With RPBE, we obtain for cubic CuIn [Pm-3m, No. 221] an average volume per atom of 18.7 Å³ per atom.

Calculations on CoPt5Ge5 [P21/m] with DFT (PBE) yield an average volume per atom of 16.4 Å³ per atom.

With PET-MAD-S 1.6 (machine-learned potential), we obtain for monoclinic GePt3Si3Ti [Pm, No. 6] an average volume per atom of 15.6 Å³ per atom.

Calculations on trigonal Cd4HgSe5 [P3m1, No. 156] (-1.2% equibiaxial strain in (0001)) with DFT (r2SCAN) yield an average volume per atom of 28.7 Å³ per atom.

With DFT (PBE), we obtain for zinc-blende aluminum arsenide an average volume per atom of 23.6 Å³ per atom. When it is measured, the volume is 22.67 Å³/atom (diffraction).

Calculations on ScInGaN3 [Imm2] (+1.2% biaxial strain in the (001) plane) with PET-OMat-S (machine-learned potential) yield an average volume per atom of 14.2 Å³ per atom.

Calculations on cubic ZnTe (zinc telluride) [F-43m, No. 216] (at 4 GPa) with Stillinger-Weber (force field) yield an average volume per atom of 26.6 Å³ per atom. Experimentally, ZnTe (F-43m) at ambient pressure has a volume of 28.08 Å³/atom (diffraction).

With PET-MAD-S 1.6 (machine-learned potential), we obtain for tetragonal NbP (niobium phosphide) [I41md, No. 109] an average volume per atom of 16.0 Å³ per atom.

With PET-OMat-S (machine-learned potential), we obtain for tetragonal Li3S2Se [P4/mmm, No. 123] (at 10 GPa) an average volume per atom of 13.6 Å³ per atom.

With DFT (PBE), we obtain for orthorhombic N2TaW [Pmm2, No. 25] an average volume per atom of 10.6 Å³ per atom.

With PET-OMAD-S (machine-learned potential), we obtain for hexagonal PbS2Sb [P63/mmc, No. 194] an average volume per atom of 26.2 Å³ per atom.

With PET-MAD-S 1.6 (machine-learned potential), we obtain for FeB-type titanium monosilicide [Pnma, No. 62] ([001] axis strained uniaxially by -0.75%) an average volume per atom of 14.8 Å³ per atom.